Simulation summary

formula & symmetry & expt. & theory & result \\
\hline
NiRhSn & P4/nmm & - & r2SCAN meta-GGA & (ρλ)_max (worst transport axis) 12.5 ×10⁻¹⁶ Ω m² \\
Ba5Bi2OSe & P4/mmm & - & r²SCAN+rVV10 & average electron effective mass 0.28 m₀ \\
Cu2CoTe3 & C2/m & - & HSE06 hybrid DFT & calculated band gap with SOC 0.00 eV \\
MnFe7 & I4/mmm & - & r²SCAN + spin-orbit coupling & anisotropy constant K 0.18 MJ/m³; magneto-crystalline anisotropy energy E_MCA 0.014 meV per magnetic atom; magnetic anisotropy field H_K 0.17 T; dimensionless magnetic hardness (κ) 0.18; BH_max limit 343 kJ/m³; net spin magnetization 2.65 T \\
Ba3MnMo2O9 & C2 & - & r²SCAN+U & bulk modulus 132 GPa \\
La2CuFeO6 & R-3 & - & r²SCAN+U shifted to the HSE06 gap & refractive index at 589 nm (E ⊥ c) 3.91; refractive index for 589 nm light polarised parallel to the c-axis 4.57 \\
YNi2Si & Pnma & - & r2SCAN meta-GGA & lightness (L*) 80; a* coordinate in CIELAB color space -1; b* (CIELAB color) 7; CIELAB chroma 7 \\
LaPtAgAl2 & P4/nmm & - & r2SCAN meta-GGA & d_NN(Pt–Al) 2.48 Å; d_NN(Ag–Al) 2.66 Å; d_NN(La–Pt) 3.34 Å \\
MgMnF4 & P21/c & - & r²SCAN+U & magnetic moment 0.00 μ_B/atom \\
LiTl2NpCl6 & P2_1/c & - & r²SCAN+U & Np spin moment magnitude (with SOC) 3.57 μB; total spin moment M_spin with spin–orbit coupling (SOC) 3.88 μB per formula unit \\
La3Ni4Zn2 & C2/m & - & r2SCAN meta-GGA & number of 3d electrons per zinc atom in filled states 9.9; E_F-referenced center of mass of the occupied Zn 3d partial DOS -7.27 eV \\
Sc3MgAl12 & P4/mmm & - & r2SCAN meta-GGA & imaginary dielectric function ε_2 (interband only) at 3 eV 19; imaginary dielectric function ε_2 (interband only) at 5 eV 7.6 \\
La2GeTe & Pmmn & - & r²SCAN+rVV10 & imaginary dielectric function ε_2 (interband only) at 0.5 eV 19; imaginary dielectric function ε_2 (interband only) at 0.75 eV 15; imaginary dielectric function ε_2 (interband only) at 1 eV 12; imaginary dielectric function ε_2 (interband only) at 1.25 eV 11; imaginary dielectric function ε_2 (interband only) at 1.5 eV 11; imaginary dielectric function ε_2 (interband only) at 2 eV 9.0 \\
Sc2MgHfAs4 & P2/m & - & r2SCAN meta-GGA & d_NN(Hf–As) 2.71 Å; d_NN(Sc–As) 2.72 Å; d_NN(Mg–As) 2.74 Å \\
Ba2PdAuAl4 & Amm2 & - & r2SCAN meta-GGA & imaginary dielectric function ε_2 (interband only) at 3 eV 9.1; imaginary dielectric function ε_2 (interband only) at 5 eV 5.3 \\
C2H5Cd2N5O8S2 & P-1 & volume = 10.57 Å³/atom (293 K, diffraction) & r²SCAN+rVV10 & V/N 10.3 Å³/atom \\